First-principles data

formula & symmetry & case & functional & remark & result & experiment \\
\hline
cubic Al$_4$CuCdO$_8$ & F-43m & - & PBE & - & unit-cell parameter a 8.337 Å; density 4.722 g/cm3; average nearest-neighbour interatomic distance 1.956 Å; min. Cu–1NN distance 2.027 Å; d$_{max}$ from Cu to its first coordination shell 2.027 Å & - \\
IrTe2 & P-3m1 & - & PBE & - & atomic volume 25.1 Å³ per atom & IrTe2 (C2): volume = 23.77 Å³/atom (100 K, diffraction) \\
wolfram & - & - & PBE & - & density of electronic states g(E) within roughly 0.2 eV on either side of the Fermi level 0.457 states/eV per atom; mean magnitude of the group velocity on the Fermi surface 8.031 10⁵ m/s; G$_H$ 150.1 GPa; Young's modulus (Voigt–Reuss–Hill average) 387.3 GPa; c$_{11}$ 518.5 GPa; c$_{12}$ 201.7 GPa & shear modulus = 148 GPa (approximate, sample dependent), Young's modulus = 407 GPa (wire), C11 = 501 GPa (cubic, single crystal, 293 K), C12 = 204 GPa (bcc, 298 K) \\
rock-salt SnS & Fm-3m & - & PBEsol & - & atomic volume 24.1 Å³ per atom & volume = 24.39 Å³/atom (diffraction) \\
trigonal Mo$_2$SSe$_3$ & P-3m1 & P-3m1 ordering, 20% unlike pairs & r2SCAN+D3(BJ)-ATM & - & E$_f$ -0.82 eV/atom & - \\
W$_2$Te$_3$S & - & nanosheet, +1.5% equibiaxial in-plane strain & LDA & doubtful & E$_{vac}$ − E$_{VBM}$ 5.28 eV & - \\
RbV2O5 & Pmmn & - & PBE+U & doubtful: a reported test of magnetic order or of stability may not show what is said of it & net magnetization 0.12 μB per atom & - \\
Bi2InSbS6 & - & sheet & r2SCAN & doubtful & E$_{vac}$ − E$_{VBM}$ 6.07 eV & - \\
tetragonal Sn$_3$Se$_2$Te & I4/mmm & +2% (100) biaxial strain, out-of-plane dimension fixed & PBEsol & - & average nearest-neighbour interatomic distance 3.015 Å; min. Se–1NN distance 2.989 Å; d$_{max}$ from Se to its first coordination shell 3.081 Å & - \\
stannic sulfide & - & nanosheet & LDA & - & hole effective mass m$_h$* harmonically averaged over directions 0.429 m0 & - \\
monoclinic MoW$_3$S$_3$Se$_5$ & Cm & - & SCAN & - & calculated minimum direct band gap 1.384 eV & - \\
In4GaAlN6 & Cm & -2.4% uniaxial strain along [100] & r2SCAN & - & electron effective mass m* 0.11 m0 & - \\
tetragonal tungsten digermanide & I4/mmm & - & LDA & doubtful: it includes the strain energy of another functional's geometry & E$_f$ 0.01 eV/atom & - \\
HfTiI8 & P2 & - & PET-OMat-S+D3(BJ) (machine-learned potential) & - & atomic volume 38.2 Å³ per atom & - \\
Sn5SiGe6 & P3m1 & +1% biaxial strain in the (11-20) plane & PBEsol & - & average in-plane stress (tensile positive) 0.966 GPa & - \\
4H-carborundum & - & initial space group P63mc & LDA & - & relative energy E$_{rel}$ (reference: P3m1 structure) -804.4 meV atom⁻¹ & - \\